Simulation summary

compound & symmetry & system & theory & result & experimental value \\
\hline
rhombohedral Hf4C3N & R-3m, #166 & oxygen on the carbon site (site 2 of 2), 1/12 substitution & DFT-PBEsol & a-axis lattice constant 3.235 Å; lattice constant c 31.66 Å; average distance from the impurity site to the 6 nearest atoms 2.329 Å; volume change per atom -0.522 % & - \\
tetragonal SnSiTe & P4/nmm, #129 & - & r²SCAN+rVV10 & a-axis lattice constant 3.733 Å; lattice constant c 10.77 Å & - \\
hexagonal WHfSe2Te2 & P-6m2, #187 & - & r²SCAN+D3(BJ) & a-axis lattice constant 3.538 Å; lattice constant c 13.72 Å & - \\
rhombohedral Sb & R-3m & - & DFT-PBEsol & a-axis lattice constant 4.325 Å; lattice constant c 11.04 Å; ρ_calc 6.784 g/cm^3; average nearest-neighbor distance ⟨dNN⟩ 2.933 Å; min. internuclear distance 2.933 Å & a = 4.307, c = 11.273 Å (trigonal), density 6.68 g/cm³ (alpha (grey), rhombohedral, 298 K) \\
monoclinic hafnium vanadium telluride (HfVTe4) & P2/m, #10 & - & rev-vdW-DF2 & a-axis lattice constant 6.564 Å; b 3.795 Å; lattice constant c 6.594 Å & - \\
monoclinic Bi2Sb2Se3Te3 & Cm, #8 & - & PBE+D3(BJ) & a-axis lattice constant 7.285 Å; b 4.206 Å; lattice constant c 19.57 Å & - \\
rhombohedral ordered Ga0.125Al0.875P & R3m, #160 & - & DFT-PBEsol & a-axis lattice constant 3.866 Å; lattice constant c 75.74 Å & - \\
tetragonal ordered Hf0.5Ti0.5O2 & P-42_1m, #113 & - & DFT-PBEsol & a-axis lattice constant 4.710 Å; lattice constant c 6.163 Å; ρ_calc 7.054 g/cm^3; average nearest-neighbor distance ⟨dNN⟩ 1.969 Å; min. internuclear distance 1.938 Å & Hf0.5Ti0.5O2 (Pbcn): density 7.21 g/cm³ \\
rock-salt PbS & - & - & DFT-PBE & a-axis lattice constant 6.003 Å; ρ_calc 7.346 g/cm^3; average nearest-neighbor distance ⟨dNN⟩ 3.002 Å; min. internuclear distance 3.002 Å & a = 5.93 Å (single crystal, 300 K), density 7.58 g/cm³ (galena, 298 K, approximate) \\
monoclinic intermetallic Ru3CoNi4 & P2/m, #10 & platinum on the nickel site (next to 4 Ni and 8 Ru), 1/16 substitution & DFT-PBEsol & a-axis lattice constant 4.460 Å; b 2.536 Å; lattice constant c 8.442 Å; average distance from the impurity site to the 12 nearest atoms 2.605 Å; volume change per atom 1.515 % & - \\
wurtzite CdO & P63mc & under -1% of biaxial strain in the (0001) plane & DFT-PBEsol & a-axis lattice constant 3.601 Å & - \\
trigonal strontium zinc antimonide (SrZn2Sb2) & P-3m1, #164 & magnesium on the zinc site, 1/12 substitution & DFT-PBE & a-axis lattice constant 4.581 Å; lattice constant c 7.757 Å; average distance from the impurity site to the 4 nearest atoms 2.839 Å; volume change per atom 0.789 % & - \\
Ga6N5P & Cm & C substituting for N (site 3 of 5), 1 in 10 & DFT-r2SCAN & a-axis lattice constant 17.42 Å; b 3.218 Å; lattice constant c 5.422 Å; average distance from the impurity site to the 4 nearest atoms 1.959 Å; volume change per atom 0.199 % & - \\
Ba2HfZrO6 & P4/mmm & P substituting for O (next to 2 Zr), 1 in 18 & DFT-PBE & a-axis lattice constant 5.965 Å; lattice constant c 4.412 Å; average distance from the impurity site to the 2 nearest atoms 2.489 Å; volume change per atom 4.575 % & - \\
CoNi2B3 & C2/m & - & DFT-PBE & a-axis lattice constant 7.293 Å; b 2.931 Å; lattice constant c 8.970 Å; ρ_calc 7.232 g/cm^3; average nearest-neighbor distance ⟨dNN⟩ 1.940 Å; angle β between the conventional lattice vectors a and c 90.14 deg & - \\
cubic Ta & Pm-3n, #223 & - & DFT-PBEsol & a-axis lattice constant 5.255 Å; ρ_calc 16.56 g/cm^3; average nearest-neighbor distance ⟨dNN⟩ 2.705 Å; min. internuclear distance 2.627 Å & a = 5.281 Å (A15 (beta-W type), 85 K, powder X-ray diffraction); Ta (bcc, Im-3m): density 16.67 g/cm³ (298 K) \\